According to Boltzmann equation in r²SCAN, CrMgKO₄F (Pna2₁, #33) (temperature: 300) has a mean relative phonon linewidth at 300 K (BTE, r2SCAN) of 4.56 % and a fraction of the phonon thermal conductivity carried by interband tunneling at 300 K (r2SCAN BTE) of 58.63 %. According to r²SCAN+rVV10, GaZnYCaAs₂O₂ (R3m, #160) has a net spin moment of 0.00 μB per atom. According to HSE06, Sr3Ga3N5 (P-1) has a calculated Eg of 2.58 eV. According to r2SCAN, the (221) surface plane of W₃V (Fm3̄m, #225) has a surface formation energy of 3.71 J/m2. According to r2SCAN, Ni₃BaP₇ (Imm2, #44) has a D_calc of 4.19 g/cm³, an energy relative to competing phases of 282 meV atom⁻¹, an atomization energy per atom of 3.94 eV per atom and a DOS at EF of 0.30 per eV per atom. According to HSE06+D3, AlInTe₂ (I4̄2d, #122) has an average volume per atom of 32.4 Å³/atom. According to HSE06, of the electrons alone, at long wavelengths, Ti₂PoO₆ (C2/c, #15) has a linear birefringence of 0.122 and an optical refractive index of 2.415. According to HSE06, GdFe3O6 (Pnma) has a calculated Eg of 2.74 eV. According to r²SCAN+U, MgCr₂O₉P₂ (Pnma, #62) has a shear modulus μ of 56 GPa and a modulus of elasticity of 139 GPa. According to PBEsol, the (103) surface plane of Bi₃SrBa₆F₈ (P4/mmm, #123) has a surface formation energy of 0.47 J/m2. At the HSE06 level, SnZnCs₂Te₄ (Fddd, #70) shows a calculated Eg of 1.71 eV. According to r²SCAN+U, copper(III) oxide (R3̄c, #167) has a net spin moment of 0.00 μB per atom. Measurements on Tc2Sc (P63/mmc) find a superconducting temperature of 10.9 K. According to anisotropic Eliashberg theory in r²SCAN, C14 Laves phase Tc₂Sc has a r2SCAN superconducting critical temperature from the anisotropic Eliashberg equations of 19.8 K. According to r²SCAN+rVV10, NaGeVO₅ (P2₁/c, #14) has a formation energy from the elements of -2.23 eV per atom. According to r2SCAN, Ac₂SrO₄ (I4̄2d, #122) (remark: without LO-TO splitting) has a maximum zone-center phonon frequency (no LO-TO splitting) of 461 cm^-1. At the r2SCAN level, MoRbSbO₆ (P4₁, #76) (temperature: 300) shows a largest eigenvalue of κ_lat (r2SCAN, phonon BTE, T = 300 K) of 1.61 W m-1 K-1, a directionally averaged lattice thermal conductivity κl at 300 K for a monoisotopic composition (Peierls–Boltzmann equation, r2SCAN) of 1.48 W m-1 K-1, a Γ_4ph/Γ_total of heat-carrying phonons at 300 K (r2SCAN, BTE) of 10.0 %, a cutoff MFP giving half of the total lattice thermal conductivity at 300 K by the BTE with the r2SCAN meta-GGA of 3.1 nm, a r2SCAN-BTE κl ∥ a at 300 K of 1.36 W m-1 K-1 and a BTE-calculated b-direction phonon thermal conductivity κph at 300 K in r2SCAN of 1.36 W m-1 K-1. At the r²SCAN+U level, FeMg₂SbO₆ (R3, #146) shows a largest local moment of 3.98 μB, a magnetization of 0.00 T and an energy of the lowest non-ferromagnetic order relative to the ferromagnetic state of -6 meV per magnetic atom. At the r²SCAN+rVV10 level, Ca₂TeSe (R3̄m, #166) shows a bulk modulus B of 47 GPa. According to r2SCAN, the (112̄) surface plane of Sc₄Ca₂SiS₅ (P2/m, #10) has a work function Φ of 2.81 eV. According to r2SCAN, V₄TiHf (F4̄3m, #216) has a formation energy from the elements of 0.07 eV per atom. At the r2SCAN level, PdCa₃ (Pnma, #62) shows a reflectance contrast between polarisations at 633 nm of 9 points, an average interband ε2 from 800 to 2500 nm of 33.2, an average 700–1350 nm optical absorption per particle volume for a small spherical nanoparticle in water of 5.9 μm² per μm³ and an average 400–700 nm optical absorption per particle volume for a small spherical nanoparticle in water of 53.7 μm² per μm³. At the r2SCAN level, Ga₃Y₂LuO₉ (P6₃cm, #185) shows a net spin moment of 0.00 μB per atom. At the HSE06 level, BeSiS₃ (C222, #21) shows a calculated Eg of 3.24 eV. According to r2SCAN, Li10Ca9La6Mg4Au16Te15 (P4/mmm) has an average volume per atom of 24.7 Å³/atom.